First-principles data

Within PBEsol, hexagonal V3C2Si [No. 194] is found to have an elastic stiffness coefficient c33 of 407.1 GPa, an elastic stiffness coefficient c44 of 185.0 GPa, a νH of 0.257, a polycrystalline longitudinal elastic wave velocity vl of 8.777 km/s, a vt (polycrystal) of 5.019 km/s and a θD^el of 763.9 K.
Within HSE06, Ti2MoSi2 [C2/m] (on the lattice of Ti2MoAl2) is found to have a mean density of states in a window of roughly ±0.2 eV centred on EF of 0.746 states/eV per atom.
Within PBEsol, monoclinic Cs2HfBr2I4 [No. 12] is found to have a static k value of 8.5.
tetragonal magnesium monosulfide [No. 136] (+2% biaxial strain in the (110) plane) was studied in PBEsol (remark: without LO-TO splitting), where its top zone-centre optical mode equals 355 1/cm. Experiment gives unstrained MgS (Fm-3m) a highest zone-centre phonon of 240 cm⁻¹ (infrared spectroscopy).
Within PBEsol, tetragonal HfPd5Al [No. 123] is found to have an elastic stiffness coefficient c33 of 246.1 GPa, an elastic stiffness coefficient c44 of 85.50 GPa, a νH of 0.313, a polycrystalline longitudinal elastic wave velocity vl of 4.954 km/s, a vt (polycrystal) of 2.584 km/s and a θD^el of 344.2 K.
Within LDA, tetragonal Cd2Zn3Se5 [No. 119] is found to have a volume of 24.0 Å³/atom.
Hf2Nb4CN5 [P3m1] was studied in r²SCAN, where its calculated energy band gap equals 0.00 eV.
Within PBEsol, MgRuIrSn [Imm2] is found to have a mean density of states in a window of roughly ±0.4 eV centred on EF of 0.477 states/eV per atom.
Within PBEsol+D3, LiAuH2 [R-3m] (-3% uniaxial strain along [11-20]) (remark: without LO-TO splitting) is found to have a top zone-centre optical mode of 2031 1/cm.
Within PBEsol, HfAu5Al4 [P4/mmm] is found to have a lowest zone-centre optic mode frequency (negative when imaginary) of 25.07 1/cm.
Within r²SCAN, TaPt [P4/mmm] is found to have a formation enthalpy of -0.69 eV atom⁻¹.
Fr2WOCl5 [I4mm] (+2% biaxial strain in the (001) plane) was studied in r²SCAN (remark: without LO-TO splitting), where its top zone-centre optical mode equals 974 1/cm.
orthorhombic V6Pd2CuAu [No. 38] (-1% uniaxial strain along [001]) was studied in r²SCAN, where its volume equals 13.8 Å³/atom.
cubic Cs2LiSb [No. 216] was studied in vdW-DF-cx, where its directionally averaged hole effective mass (harmonic mean) equals 0.749 m_e.
Within OFR2, fcc platinum (+2% uniaxial strain along [001]) is found to have an ab-plane ρ × λ of 3.517 10⁻¹⁶ Ω m², a ρ0λ along c of 3.596 10⁻¹⁶ Ω m², an elastic strain energy of 2.813 meV per atom and a longitudinal stress in uniaxial tension (+) or compression (−) of 3.092 GPa.
rhombohedral WCu5 [No. 155] was studied in vdW-DF-cx (remark: doubtful: the cells may be in different spin or electronic states, so their differences needn't come from the stated change), where its mean density of states in a window of roughly ±0.2 eV centred on EF equals 0.908 states/eV per atom.
Within HSE06, hexagonal CaMgGe [No. 194] is found to have a volume of 23.5 Å³/atom.
Within HSE06+D3, hexagonal elemental nitrogen [No. 194] (+4.5% uniaxial strain along [11-20]) is found to have a calculated minimum direct band gap of 9.263 eV, an elastic strain energy of 0.121 meV per atom and a longitudinal stress in uniaxial tension (+) or compression (−) of 0.123 GPa. Experimentally, N2 (Pa-3) has an optical gap of 8.5 eV (film, 6 K, VUV absorption).
tetragonal silicon(IV) bromide [No. 121] (at 2 GPa) was studied in PET-OMAD-S+D3(BJ) (machine-learned potential), where its lowest zone-centre optic mode frequency (negative when imaginary) equals 66.52 1/cm.
Within PET-MAD-S 1.6 (machine-learned potential), rhombohedral LaAuGa2 [No. 166] (+3% biaxial strain in the (0001) plane) is found to have an elastic strain energy of 20.39 meV per atom and a mean in-plane stress (negative in compression) of 4.645 GPa.
Within PBEsol+U, tetragonal Sr2TiSnO6 [No. 87] is found to have a volume of 12.7 Å³/atom.
Within PET-OMAD-S (machine-learned potential), monoclinic MgCd2ZnSSe3 [No. 6] is found to have a polycrystalline shear modulus in the Voigt-Reuss-Hill approximation of 17.68 GPa, a Young's modulus E in the Hill approximation of 47.76 GPa, a νH of 0.350, a polycrystalline longitudinal elastic wave velocity vl of 4.001 km/s, a vt (polycrystal) of 1.919 km/s and a θD^el of 219.1 K.
K3La3S3TeSe2 [Cm] was studied in PBEsol+D3(BJ) (remark: doubtful: it includes the strain energy of another functional's geometry), where its enthalpy of mixing ΔH_mix from the R3m end members KLaSSe and KLaSTe equals 4.580 meV per atom.
Within mBJ, GaAl2N3 [P-3m1] (at 12 GPa) is found to have a calculated energy band gap of 4.63 eV. In experiments on GaAl2N3 (alloy, P63mc), the band gap is 4.87 eV (film, optical transmittance and reflectance).